Computed values

crystal, symmetry, case, functional, result, measured
AlBP2, P-4m2, -, r²SCAN, lattice parameter a 3.487 Å; lattice constant c 5.211 Å; D_calc 2.615 g cm⁻³; ⟨d_NN⟩ 2.120 Å; minimum first-shell distance around Al 2.310 Å; longest Al–X distance (X = first-shell neighbor) 2.310 Å, -
Nb₂VZn, P4/mmm, -, PET-OMat-S (machine-learned potential), compression modulus 148 GPa, -
anhydrite (CaSO₄), -, -, GGA-PBEsol, volume 13 A^3/atom, volume 12.63 Å³/atom (diffraction)
CsRbCd₂P₂, P4mm, -1.6% biaxial strain parallel to (001), GGA-PBEsol, strain energy per atom 3.052 meV atom⁻¹; mean in-plane stress (negative in compression) -1.114 GPa, -